According to HSE06, TaHfBaNaO6 [F-43m, cubic] has a formation energy of -3.09 eV/atom.
According to a hybrid's calculation of manganese's light (HSE06 ΔSCF on r2SCAN+U's structure, scaled to measurement), MgGeS3O12 [R3c, rhombohedral] has an energy of Mn²⁺'s emission of 2.18 eV.
According to HSE06, Cd2ZnTe2Se [Cmc21] has a theoretical least direct gap of 1.75 eV and a theoretical band gap with spin-orbit coupling of 1.52 eV.
According to r2SCAN+U, InNi7Ag23KF48 [P-1, triclinic] (remark: the magnetic order is undecided) has a net magnetic moment of 0.09 μB/atom.